DFT results

Ba2Fe3O7 (P-421m)
functional: r2SCAN
V/N: 16.2 Å3/atom

tantalum dinitride (Cmcm)
functional: r2SCAN
V/N: 13.9 Å3/atom

BaCuN (C2/c), spin polarization neglected
functional: r2SCAN
V/N: 20.6 Å3/atom
experiment: BaCuN (C2/c): volume 20.67 Å³/atom (diffraction)

Fe11Mo6O32 (P-42m)
functional: r2SCAN+U
V/N: 11.5 Å3/atom